Calculated properties

zinc-blende GaN (space group F-43m), +2.4% biaxial strain in the (001) plane
functional: PBE
volume: 12.1 Å³ per atom
experimental value: unstrained GaN (P63mc): volume 11.52 Å³/atom (diffraction)

YScN<sub>2</sub> (space group #12)
functional: PET-OMAD-S (machine-learned potential)
remark: without LO-TO splitting
top optical phonon: 619 cm⁻¹

c-BAs, biaxial ε<sub>∥</sub> = -2.4%, (001) plane
functional: GW (G₀W₀@PBE)
computed band gap: 1.56 eV
experimental value: unstrained BAs (cubic (zinc blende), F-43m): band gap 1.82 eV (single crystal, 300 K, UV-visible absorption)

perovskite KTaO<sub>3</sub>, under biaxial strain of -3% in the (001) plane, other dimensions fixed
functional: PBE
mean electron mass: 0.39 electron masses
experimental value: unstrained KTaO3 (perovskite, Pm-3m): electron mass 0.69 m_e

Cs<sub>4</sub>AgInH<sub>8</sub> (space group #65)
functional: PET-OMAD-S (machine-learned potential)
remark: without LO-TO splitting
top optical phonon: 1584 cm⁻¹

Cd<sub>3</sub>SnSe<sub>3</sub>Te (space group #156)
functional: PBEsol
remark: doubtful
mean electronic relative permittivity: 9.511
long-wavelength refractive index (mean over directions): 3.084

Gd<sub>2</sub>Ni<sub>21</sub>C<sub>6</sub> (space group #225)
functional: PBE+U
volume: 10.2 Å³ per atom

CuGaO<sub>2</sub> (space group #36), P = 7.5 GPa
functional: PBEsol
longest distance from O to its first shell of neighbours: 2.056 Å
change in volume: -4.973 %

HfGeSi<sub>2</sub>Se<sub>8</sub> (space group #156)
functional: PBE
computed band gap: 0.00 eV

BaCaCu<sub>2</sub>Si<sub>2</sub> (space group #25)
functional: PET-MAD-S 1.6 (machine-learned potential)
energy of formation: -0.34 eV per atom

ScInAl<sub>2</sub>N<sub>4</sub> (space group #156)
functional: rSCAN
energy of formation: -1.24 eV per atom

VZrC<sub>2</sub> (space group #166)
functional: PBE
resistivity times mean free path, ρλ (in the basal plane): 13.06 10⁻¹⁶ Ω m²
resistivity times mean free path, ρλ (along c): 8.810 10⁻¹⁶ Ω m²

WIrO<sub>6</sub> (space group #123)
functional: PET-MAD-S 1.6 (machine-learned potential)
bulk modulus: 224 GPa

ordered Ge<sub>0.75</sub>Si<sub>0.25</sub>O<sub>2</sub> (space group #9)
functional: PW91
remark: doubtful: it includes the strain energy of another functional's geometry
energy of formation: -1.86 eV per atom

Cs3Bi (space group Fm-3m)
functional: PBEsol
volume: 48.5 Å³ per atom

ordered Ga<sub>0.5</sub>Al<sub>0.5</sub> (space group #8)
functional: PBEsol
lattice constant a: 9.770 Å
lattice constant b: 2.924 Å
lattice constant c: 7.807 Å
density: 4.738 g/cm³
mean distance to the nearest neighbour: 2.835 Å
β of the conventional cell: 114.3 °

HfVSSe<sub>3</sub> (space group #156), uniaxial strain ε = +1% along [1-100]
functional: PBE+D3(BJ)
mean transverse strain: -0.219 %

SnGeSi (space group #12), biaxial ε<sub>∥</sub> = +1%, (001) plane
functional: LDA
density of states within about 0.2 eV of the Fermi level: 0.051 states/eV per atom
energy relative to the unstrained cell: 2.017 meV/atom
mean in-plane stress, positive in tension: 1.319 GPa

Ba<sub>2</sub>Sn<sub>2</sub>N<sub>3</sub>F<sub>3</sub> (space group #8)
functional: PBE
density: 5.851 g/cm³
mean distance to the nearest neighbour: 2.277 Å
lattice constant a: 6.095 Å
lattice constant b: 6.095 Å
lattice constant c: 9.337 Å
β of the conventional cell: 90.04 °

MgLiSn (space group #216)
functional: PBEsol
elastic constant C44: 15.45 GPa
Poisson's ratio (Hill average): 0.330
longitudinal speed of sound in a polycrystal: 3.787 km/s
transverse speed of sound in a polycrystal: 1.906 km/s
elastic Debye temperature: 229.2 K

HfC (space group #186), biaxial ε<sub>∥</sub> = -1%, (0001) plane
functional: PBE0@PBE
computed smallest direct gap: 2.204 eV

PbRu<sub>3</sub>O<sub>8</sub> (space group #65), biaxial ε<sub>∥</sub> = -1%, (001) plane
functional: r2SCAN
computed band gap: 0.00 eV

CaCu5-type LaCo<sub>5</sub> (space group #191)
functional: LDA
net moment: 1.17 μB per atom
experimental value: saturation moment per atom 1.18 μB (CaCu5 type)

Y5LuTa2O14 (space group C2/m)
functional: SevenNet-l3i5 (machine-learned potential)
shear modulus (Hill average): 70.49 GPa
Young's modulus (Hill average): 181.2 GPa
Poisson's ratio (Hill average): 0.285
longitudinal speed of sound in a polycrystal: 5.869 km/s
transverse speed of sound in a polycrystal: 3.217 km/s
elastic Debye temperature: 450.0 K

CrV<sub>3</sub>O<sub>6</sub> (space group #160)
functional: PBE
density: 2.665 g/cm³
mean distance to the nearest neighbour: 1.749 Å
lattice constant a: 6.017 Å
lattice constant c: 17.94 Å
mean distance from the Cr site to its 3 nearest neighbours: 1.790 Å

BiCoO<sub>2</sub>S (space group #25), P = 3 GPa
functional: optB88-vdW
volume: 14.3 Å³ per atom

SnO2 (space group P3221)
functional: PBEsol
density: 5.071 g/cm³
mean distance to the nearest neighbour: 1.957 Å
lattice constant a: 5.228 Å
lattice constant c: 6.256 Å
mean distance from the Sn site to its 4 nearest neighbours: 1.963 Å
experimental value: SnO2 (tetragonal, P42/mnm): density 7 g/cm³

CuRh<sub>2</sub>Se<sub>4</sub> (space group #227)
functional: rSCAN
density of states within about 0.4 eV of the Fermi level: 0.449 states/eV per atom

Ge3Si3N8 (space group C2), +1% uniaxial strain along [100], other dimensions held
functional: PBEsol+D3(BJ)
remark: doubtful
hole mass (harmonic mean over directions): 1.408 m_e

Ca<sub>2</sub>BiNbO<sub>6</sub> (space group #123)
functional: PBE
energy of formation: -2.10 eV per atom

K<sub>2</sub>FeCoSe<sub>4</sub> (space group #5), biaxial ε<sub>∥</sub> = +2.4%, (001) plane
functional: PBE
longest distance from Se to its first shell of neighbours: 2.336 Å
strain normal to the (001) plane: -0.807 %

YSc<sub>2</sub>Ga<sub>2</sub>N<sub>5</sub> (space group #44), uniaxial strain ε = -1.6% along [001]
functional: r2SCAN
mean electron mass: 0.36 electron masses